Computed values

crystal & symmetry & case & functional & result & observed \\
\hline
Al & Fm-3m & (111) surface, 14.0 Å film & WC & DOS within ~0.2 eV of E_F 0.466 states/eV per atom & - \\
FePt & R-3m & - & EAM (force field) & mean atomic volume 12.6 Å3/atom & FePt (P4/mmm): volume = 13.80 Å³/atom (diffraction) \\
Ge₃Si₃N₈ & R3̄m, #166 & neutral silicon antisite on the germanium site (4-fold site), 28 atoms/cell & DFT (PBE) & mean outward relaxation of the nearest neighbours around the defect -0.073 Å; maximum host-atom displacement 0.085 Å & - \\
Zr2Br7Cl & P1 & - & DFT-LDA & ΔE_f -1.86 eV/atom & - \\
YScIn₂N₄ & R3m, #160 & oxygen incorporated on the nitrogen sublattice (next to 3 In and 3 Sc), 25% O-doped & DFT (PBEsol) & a-axis lattice constant 3.326 Å; lattice parameter c 33.95 Å; ⟨d⟩ from the doped site to its 6 NNs 2.538 Å; ΔV/V (per-atom volumes) 7.168 % & - \\
Hf3Ti3O & Cm & Zr substituting for Hf (site 2 of 2), 16.7% Zr & LAK & DOS within ~0.4 eV of E_F 0.683 states/eV per atom & - \\
Cs₂CuNbSe₄ (100) & Fddd, #70 & d_slab = 4.3 Å & DFT (PBEsol) & surface energy 0.87 J/m² & - \\
ZrSiO4 & F-43m & (110) surface, 11.7 Å film & HSE06@PBE & calculated bandgap energy 2.97 eV & bulk ZrSiO4 (body-centred tetragonal, I41/amd): band gap = 6.5 eV (approximate experimental value) \\